Formula, Symmetry, Case, Method, Remark, Result, experimental value
Nb2Se, -, "(100)-oriented slab, thickness ~14 Å, Ta replacing the outermost Nb atoms", DFT (PBEsol), -, density of states N(E) averaged over approximately EF ± 0.2 eV 0.511 states/eV per atom, -
Cr3Si, Pm-3n, "In substituting for Cr, 1 in 24", DFT (r2SCAN), -, substitution energy 3.77 eV, -
GeS5Sr4, #79, "neutral V_Ge, 40 atoms per supercell, pure elements as reference", DFT (LDA), doubtful: it includes the strain energy of another functional's geometry, energy of formation 1.81 eV, -
(11-20)-oriented AgPd surface, #187, slab thickness = 4.2 Å, hybrid DFT (HSE06), -, work function 4.20 eV, -
MnPd2Au, P4/mmm, -, hybrid DFT (HSE06), -, ΔEf -0.55 eV/atom, -
AlCu2Ti, #99, "neutral V_Ti (site 2 of 3), supercell size: 48 atoms", DFT (PBEsol), -, density of states N(E) averaged over approximately EF ± 0.4 eV 0.594 states/eV per atom, -
Nb2Pd, #140, -, DFT (r2SCAN), -, a-axis length 6.372 Å; c lattice constant 5.151 Å; density 9.279 g cm⁻³; mean NN distance 2.664 Å; min. internuclear distance 2.576 Å, -
orthorhombic lanthanum orthotantalate, -, "Se_O (site 4 of 4), doped with 6.25% selenium", hybrid DFT (HSE06), -, calculated maximum bandgap in the neighbourhood of the Fermi energy 3.531 eV; calculated HOMO-LUMO energy gap ΔEHL 3.531 eV, -
Hf5In8Y, #8, intermediate pair configuration, DFT (r2SCAN), -, shortest Y–Y distance 4.080 Å, -
Cu2SnS3 (dicopper tin trisulfide), #44, "(010) face, slab thickness = 17.1 Å", DFT (r2SCAN), -, valence band maximum below the vacuum level 4.85 eV, "Cu2SnS3 (Cc): ionisation energy = 5.18 eV (powder, photoemission yield spectroscopy)"
Mg3PdIn, C2/m, "(110) surface, 8.3 Å film", r²SCAN+rVV10, -, work function 3.74 eV, -
Al5InN5P, #8, "neutral H_i, 36 atoms per supercell, pure elements as reference", PET-OMat-S (machine-learned potential), -, energy of formation 1.12 eV, -
Hf5Si3, P63/mcm, "Ti substituting for Si, 1 in 12", PET-MAD-S 1.6 (machine-learned potential), -, substitution energy 2.90 eV, -
Ga3S2Se, #8, -, HSE06+D3(BJ), doubtful: it includes the strain energy of another functional's geometry, ΔEf -0.77 eV/atom, -
L10 NiPt, -, "Ti_Pt, 1-in-16 replacement", DFT (PBEsol), -, density of states N(E) averaged over approximately EF ± 0.4 eV 1.489 states/eV per atom; spin polarisation near the Fermi level -25.93 %; cell spin magnetic moment 11.5 Bohr magnetons; largest local magnetic moment (spin contribution) 0.564 Bohr magnetons, -
KNaC2, Pnma, -, hybrid DFT (HSE06), -, a-axis length 7.385 Å; b lattice parameter 5.457 Å; c lattice constant 7.671 Å; density 1.850 g cm⁻³; mean NN distance 2.039 Å; min. internuclear distance 1.253 Å, "a = 7.397, b = 5.422, c = 7.737 Å (295 K, powder XRD, on the paper's own axes)"
2H-BaNiO3, P63/mmc, "(11-20) surface, 11.2 Å film", vdW-DF2, doubtful: it includes the strain energy of another functional's geometry, surface energy 1.10 J/m2, -
(010)-oriented ordered In0.5Al0.5S surface, #46, slab thickness = 18.0 Å, mBEEF, -, valence band maximum below the vacuum level 5.26 eV, -
As5Ca8S, #82, "neutral V_Ca (site 1 of 2), 28 atoms per supercell, pure elements as reference", hybrid DFT (HSE06), doubtful: it includes the strain energy of another functional's geometry, energy of formation 2.39 eV, -
(100)-oriented HgTe3Zn2 surface, #119, slab thickness = 6.6 Å, HSE12, -, calculated minimum vertical band gap 2.243 eV, -
Y2ScGaN4, C2/m, "neutral Y-on-Sc antisite, 32-atom cell, from the pure elements", hybrid DFT (HSE06), doubtful: it includes the strain energy of another functional's geometry, energy of formation 0.64 eV, -
Ag2HgSnSSe3, Cm, "Cd substituting for Hg, 1 in 4", DFT (r2SCAN), -, substitution energy -1.03 eV, -
AlPd2Zr3, #123, -, optB88-vdW, -, density of states N(E) averaged over approximately EF ± 0.2 eV 0.819 states/eV per atom, -
AgPt2, #143, -, HSEsol, -, density of states N(E) averaged over approximately EF ± 0.4 eV 0.539 states/eV per atom, -
Sr2Ca, I4/mmm, "(110) surface, 5.8 Å film", DFT (PBEsol), -, surface energy 0.41 J/m2, -
Co3Ga, #225, "Pd_Co (next to 8 Co), 1-in-24 replacement", DFT (r2SCAN), -, density of states N(E) averaged over approximately EF ± 0.4 eV 0.869 states/eV per atom; spin polarisation near the Fermi level -64.38 %; cell spin magnetic moment 37.91 Bohr magnetons; largest local magnetic moment (spin contribution) 2.115 Bohr magnetons, -
Al6Ni5Pt, #65, -, hybrid DFT (HSE06), -, calculated Eg 0.00 eV, -
Ni5GeAs2, -, "(001) film, about 11 Å thick (on the ordered crystal's own axes), with P for the outermost As", DFT (r2SCAN), -, work function 5.32 eV, -
Rb3NiO2, P41212, "neutral Rb vacancy (12-fold site), 24-atom cell", DFT (r2SCAN), -, average outward breathing displacement of the defect's nearest neighbours 0.194 Å; largest host-atom relaxation distance 0.510 Å, -
AgAu7In6Sn2, #25, "neutral V_Au (site 2 of 5), 32 atoms per supercell, pure elements as reference", PET-OMat-S (machine-learned potential), -, energy of formation 0.78 eV, -
Ag2P4Sr3Zn2, #164, "neutral V_Ag, 33 atoms per supercell, pure elements as reference", DFT (r2SCAN), -, energy of formation 0.41 eV, -
ordered W0.2Mo0.8N, #187, "C_N (site 3 of 3), 1-in-20 replacement", DFT (PBEsol), -, substitution energy -0.04 eV, -